Calculated properties

r2SCAN+rVV10 predicts that TaGaOBr3Cl (space group P1) (remark: doubtful) has an average electron effective mass of 0.90 m0. optB88-vdW gives Ag2I6Tc (space group #148) an electronic DOS in a window of about ±0.4 eV centered on the Fermi energy of 0.854 states/eV per atom. LDA predicts that substitutional hafnium in fcc zirconium (1 of 27 replaced) (remark: doubtful: it includes the strain energy of another functional's geometry) has a ΔE_sub of 0.15 eV. PBEsol gives a neutral niobium-on-zirconium antisite in NbRu2Zr (space group #123) (vs. pure elements, 32 atoms/cell) a formation energy of 0.93 eV. MS0 gives BrIMg2Se (space group #12) (remark: doubtful: it includes the strain energy of another functional's geometry) a formation energy per atom of -1.40 eV atom⁻¹. PBEsol gives silver substituting for mercury in β-mercury sulfide (space group #216) (1 of 27 replaced) a ΔE_sub of 0.74 eV. PBEsol gives Sc substituting for Zr in Hf2ZrC2 (space group R-3m) (1 in 7) a ΔE_sub of 0.76 eV. r2SCAN predicts that Co2Fe3GeMn6 (space group #65) (remark: doubtful: it includes the strain energy of another functional's geometry) has a mixing energy relative to Mn6Co5Ge and Mn6Fe5Ge in the Cmmm structure of -4.450 meV per atom. r2SCAN predicts that chromium substituting for iron (next to 8 Fe) in D03 Fe3Ga (1 of 24 replaced) has a ΔE_sub of 1.11 eV. SOGGA predicts that Al5PdY3 (space group #189) (remark: doubtful: it includes the strain energy of another functional's geometry) has a formation energy per atom of -0.66 eV atom⁻¹. r2SCAN gives tin substituting for antimony (site 3 of 4) in InNa3Sb2 (space group #14) (1 of 16 replaced) a total magnetic moment per cell of 1 Bohr magnetons and a maximum spin magnetic moment on a single atom of 0.267 Bohr magnetons. r2SCAN predicts that a sheet of NaAlP2Se6 has an IP of 6.45 eV. SevenNet-l3i5 (machine-learned potential) predicts that HfN7Ti2Zr4 (space group #160) has a formation energy per atom of -1.71 eV atom⁻¹. HISS gives a 2D sheet of cadmium iodide (space group #166) (2 ML) a calculated lowest direct bandgap of 3.909 eV and a hole conductivity effective mass (directional harmonic mean) of 0.565 m0. Experiment gives CdI2 (P63mc) a smallest direct gap of 3.8 eV (at an unstated temperature, by optical reflectivity, on a single crystal). r2SCAN gives MgLa2Y (space group C2/m) an electronic DOS in a window of about ±0.2 eV centered on the Fermi energy of 1.185 states/eV per atom. vdW-DF-cx gives bismuth substituting for cadmium in CaCdK2Sb2 (space group #115) (1 of 4 replaced) (remark: doubtful: it includes the strain energy of another functional's geometry) a ΔE_sub of 1.21 eV. PBEsol predicts that the (101) surface of TiV3 (space group P4/nmm) (8.7 Å film) has an electronic DOS in a window of about ±0.2 eV centered on the Fermi energy of 1.414 states/eV per atom. r2SCAN+rVV10 predicts that S3Sn8Te5 (space group #8) has an average electron effective mass of 0.18 m0. HSE06 predicts that Hg2MgSTe3Zn (space group #38) has an average electron effective mass of 0.09 m0. HSE03 predicts that the (001) face of AlTi8 (space group #139) (7.9 Å thick film) (remark: doubtful: it includes the strain energy of another functional's geometry) has a surface energy of 1.86 J m⁻². PBEsol gives the (10-10) surface of CoSnF6 (space group R-3) (7.6 Å film) a total magnetic moment per atom of 0.38 μ_B/atom. HISS gives the (110) surface of RuCo2GeSi2 (space group P4mm) (6.1 Å film) a calculated Eg of 0.00 eV. SOGGA gives Hf3Si4Ti3 (space group #38) an average volume per atom of 16.1 A^3/atom. r2SCAN predicts that AgAu3 (space group #25) has a unit cell dimension a of 2.882 Å, a unit-cell edge length b of 4.828 Å and a c of 5.039 Å.